DFT results

- RbMgIrCl6 in P312: r2SCAN meta-GGA lattice constant a 6.290 Å, lattice constant c 7.460 Å
- 3C-GaP, Se incorporated on the Ga sublattice (Se_Ga), dopant: Se, 12.5%: r2SCAN meta-GGA lattice constant a 5.510 Å, mean distance from the doped site to its 4 nearest neighbours 2.546 Å, change in volume per atom 3.255 %
- Fr2PtH4 in I4/mmm: r2SCAN meta-GGA lattice constant a 6.352 Å, lattice constant c 8.907 Å
- CdHg4S4Se in Imm2: r2SCAN meta-GGA lattice constant a 4.229 Å, lattice constant b 4.231 Å, lattice constant c 29.84 Å, density 6.979 g/cm³, mean distance to the nearest neighbour 2.577 Å, mean distance from Cd to its 4 nearest neighbours 2.554 Å
- rhombohedral LaGaO3, Hg incorporated on the Ga sublattice (Hg_Ga), substitution level 1/6: r2SCAN meta-GGA lattice constant a 5.613 Å, lattice constant c 13.59 Å, mean distance from the doped site to its 6 nearest neighbours 2.198 Å, change in volume per atom 4.808 %
- Ag3AuS2 in C2/c: r2SCAN meta-GGA lattice constant a 8.938 Å, lattice constant b 12.80 Å, lattice constant c 4.943 Å
- FeCo2Al3 in P4/mmm: r2SCAN meta-GGA lattice constant a 2.820 Å, lattice constant c 8.577 Å, density 6.200 g/cm³, mean distance to the nearest neighbour 2.451 Å, shortest distance between two atoms 2.442 Å
- TiSiC2 in P63mc, Sb incorporated on the Ti sublattice (Sb_Ti), substitution level 1/8: r2SCAN meta-GGA lattice constant a 3.192 Å, lattice constant c 10.76 Å, mean distance from the doped site to its 4 nearest neighbours 2.104 Å, change in volume per atom 1.322 %
- YAgSSe in P21, P substituting for Se, 1 in 8: DFT (PBEsol) lattice constant a 4.141 Å, lattice constant b 6.515 Å, lattice constant c 6.556 Å, mean distance from the doped site to its 5 nearest neighbours 2.658 Å, change in volume per atom -0.507 %
- triclinic CaSi2O5: HSE06 hybrid DFT lattice constant a 6.559 Å, lattice constant b 7.240 Å, lattice constant c 7.557 Å [measured: a = 7.243, b = 7.546, c = 6.501 Å (single crystal, single-crystal X-ray diffraction, on the paper's own axes)]
- InGa5P5As in Cm, Sn incorporated on the P sublattice (Sn_P) (site 5 of 5), substitution level 1/15: r2SCAN meta-GGA lattice constant a 13.33 Å, lattice constant b 3.905 Å, lattice constant c 11.32 Å, mean distance from the doped site to its 4 nearest neighbours 2.620 Å, change in volume per atom 1.907 %
- FeGe2 in I4/mcm, Zr substituting for Fe, 1 in 8: DFT (PBEsol) lattice constant a 5.898 Å, lattice constant c 5.018 Å, mean distance from the doped site to its 10 nearest neighbours 2.688 Å, change in volume per atom 6.103 %
- InGa3P3Sb in Cm: r2SCAN meta-GGA lattice constant a 7.021 Å, lattice constant b 4.057 Å, lattice constant c 13.51 Å, density 4.723 g/cm³, mean distance to the nearest neighbour 2.423 Å, mean distance from Ga to its 4 nearest neighbours 2.477 Å
- HfTaNbC3 in P4mm: r2SCAN meta-GGA lattice constant a 3.204 Å, lattice constant c 13.54 Å
- TiVFeCo in F-43m, Sc incorporated on the Ti sublattice (Sc_Ti), substitution level 1/8: r2SCAN meta-GGA (remark: doubtful) lattice constant a 5.894 Å, mean distance from the doped site to its 8 nearest neighbours 2.614 Å, change in volume per atom 1.388 %
- ordered ZrSe1.5Te0.5 in C2/m: r2SCAN+D3(BJ) lattice constant a 14.40 Å, lattice constant b 3.839 Å, lattice constant c 13.28 Å
- Sr5Cu2O8 in I4/mmm, Ca incorporated on the Sr sublattice (Ca_Sr) (site 2 of 2), substitution level 1/15: HSE06 hybrid DFT lattice constant a 8.053 Å, lattice constant c 6.479 Å, mean distance from the doped site to its 8 nearest neighbours 2.551 Å, change in volume per atom -0.865 %
- CoCuAl6 in Pmmm: r2SCAN meta-GGA lattice constant a 2.757 Å, lattice constant b 5.448 Å, lattice constant c 7.542 Å
- ordered In0.125Ga0.875P in I-4m2: r2SCAN meta-GGA lattice constant a 7.797 Å, lattice constant c 11.01 Å
- Mn2AgSnSe4 in I-42m: DFT (PBEsol) lattice constant a 5.859 Å, lattice constant c 11.86 Å
- MgHg2Zn2Te5 in I-4m2, Au incorporated on the Mg sublattice (Au_Mg), substitution level 1/5: r2SCAN meta-GGA lattice constant a 4.475 Å, lattice constant c 32.04 Å, mean distance from the doped site to its 4 nearest neighbours 2.739 Å, change in volume per atom -0.576 %
- PdPt3S4 in P42/m, P substituting for S, 1 in 16: r2SCAN meta-GGA lattice constant a 6.437 Å, lattice constant c 6.644 Å, mean distance from the doped site to its 4 nearest neighbours 2.308 Å, change in volume per atom 0.249 %
- ordered In0.75Ga0.25S in P2/m, As incorporated on the S sublattice (As_S) (site 1 of 4), substitution level 1/16: r2SCAN meta-GGA lattice constant a 4.637 Å, lattice constant b 3.907 Å, lattice constant c 20.95 Å, mean distance from the doped site to its 3 nearest neighbours 2.655 Å, change in volume per atom -1.342 %
- Co5Ni6Cu in Cmmm: r2SCAN meta-GGA lattice constant a 3.493 Å, lattice constant b 10.32 Å, lattice constant c 7.114 Å